DFT results

## Tl2As2SnS6 [No. 147]
GGA-PBE results
energy of formation: -0.32 eV per atom

## GeSi5N8 [No. 82], biaxially strained by +3% in the (110) plane
GGA-PBE results
volume: 10.5 Å³ per atom

## Fe4GeSi3 [No. 146], biaxially strained by +3% in the (0001) plane
GGA-PBE results
volume: 12.0 Å³ per atom

## MnCoSn2O6 [No. 146], biaxially strained by -1.2% in the (0001) plane
MACE-MPA-0 (machine-learned potential) results
energy relative to the unstrained cell: 3.144 meV/atom
mean in-plane stress, positive in tension: -3.438 GPa

## PbBi2Te4 [I-4m2], at 1.5 GPa
GGA-PBE results
calculated band gap: 0.00 eV
expt.: PbBi2Te4 (R-3m): band gap = 0.23 eV (an indirect gap, at 17 K, by angle-resolved photoemission, on a single crystal)

## Sc5InN6 [No. 12], biaxially strained by -1% in the (100) plane
WC results
volume: 11.3 Å³ per atom

## Ga2SeS [P63mc], -0.5% biaxial strain in the (0001) plane
PBE+D3(BJ) results
remark: doubtful
mean electron mass: 0.16 electron masses

## ReO3-type WO3, uniaxially strained by -3% along [110]
B3LYP results
calculated smallest direct gap: 2.908 eV
expt.: unstrained WO3 (P21/c): smallest direct gap = 3.5 eV (direct optical gap, photoelectrochemical)

## HfNb2N3 [No. 164], with the lattice vectors of TiNb2N3
GGA-PBEsol results
density of states within about 0.2 eV of the Fermi level: 0.388 states/eV per atom

## CuSnO2 [No. 99]
PBE+D3(BJ) results
mean Fermi velocity: 3.593 10⁵ m/s

## ZrCd3 [I4/mmm]
revTPSS results
density of states within about 0.2 eV of the Fermi level: 0.467 states/eV per atom

## ZrIrSi2 [No. 26]
LDA results
remark: doubtful: the average over energy may be far from the value at the Fermi level itself, and can even change the other way
density of states within about 0.2 eV of the Fermi level: 0.489 states/eV per atom